DFT results

Co$_2$CrFe$_3$O$_8$ (R-3m), +0.75% equibiaxial strain in (0001) by DFT (PBE) -> magnetic moment 0.65 μB/atom; vs experiment: unstrained CoFe1.5Cr0.5O4 (alloy, Fd-3m): saturation moment per atom = 0.416 μB (5 K, SQUID hysteresis loop to 5 T)
CoSnS3 (R3c), spins ferromagnetic by DFT (PBE) -> magnetic moment 0.19 μB/atom
Cu2MnGaSe4 (I-4) by DFT (PBE) -> magnetic moment 0.50 μB/atom
VZr$_3$N$_4$ (Cmmm) by DFT-LDA -> magnetic moment 0.10 μB/atom
Pr$_2$O$_3$ (praseodymium(III) oxide) (P-3m1) by WC -> magnetic moment 0.80 μB/atom
CrNbSe$_2$O$_{10}$ (P4) by DFT (PBE) -> magnetic moment 0.14 μB/atom
Fe$_5$CoSe$_6$ (P-3m1) by DFT (PBEsol) -> magnetic moment 1.06 μB/atom
LaFePtGe2 (I-4m2), +3% biaxial strain in the (001) plane by DFT (PBEsol) -> magnetic moment 0.49 μB/atom
ordered Ca$_{0.5}$Sr$_{0.5}$RuO$_3$ (Imm2) by DFT (PBE) -> magnetic moment 0.39 μB/atom
CoAgCu$_2$ (C2/m), +3% equibiaxial strain in (001) by DFT (PBE) -> magnetic moment 0.40 μB/atom
ScVZn$_2$ (P4/mmm), ↑↓↑↓ spin stacking of (100) planes by DFT-LDA -> magnetic moment 0.00 μB/atom
MnFePdNi5 (Amm2), +3% biaxial strain in the (001) plane by DFT (PBE) -> magnetic moment 1.23 μB/atom
VFeCl$_6$, isolated sheet by RPBE -> magnetic moment 0.38 μB/atom
TaCo$_2$ (Fd-3m) by WC -> magnetic moment 0.10 μB/atom
Nb$_2$Co$_3$Ag (R-3m), -1% [1-100] uniaxial strain by DFT (PBE) (remark: doubtful) -> magnetic moment 0.79 μB/atom
Mn$_2$Co$_3$Au$_3$ (P-4m2) by DFT (PBEsol) -> magnetic moment 1.49 μB/atom
BaPbMn$_2$O$_6$ (P-6m2) by r2SCAN meta-GGA -> magnetic moment 0.60 μB/atom
FeAs (iron arsenide) (Pnma), same cell size and shape as FeP by vdW-DF-cx -> magnetic moment 0.00 μB/atom
Mn3SnC (P-4m2) by LAK -> magnetic moment 0.00 μB/atom; vs experiment: Mn3SnC (perovskite, Pm-3m): saturation moment per atom = 0.42 μB (ferromagnetic, per Mn atom)
Mn$_5$S$_8$ (C2/m) by DFT (PBE) -> magnetic moment 0.17 μB/atom
VMoSSeTe2 (P3m1) by DFT-LDA -> magnetic moment 0.10 μB/atom
YV$_2$O$_6$ (C2) by PBE+U -> magnetic moment 0.11 μB/atom
ZrNbCrN3 (Imm2), -2.25% biaxial strain in the (001) plane, other dimensions held by DFT (PBEsol) -> magnetic moment 0.32 μB/atom
NiFe (P2/m) by DFT (PBE) -> magnetic moment 1.63 μB/atom; vs experiment: Fe0.5Ni0.5 (alloy, Fm-3m): saturation moment per atom = 1.69 μB (experimental value quoted from Swartzendruber et al.)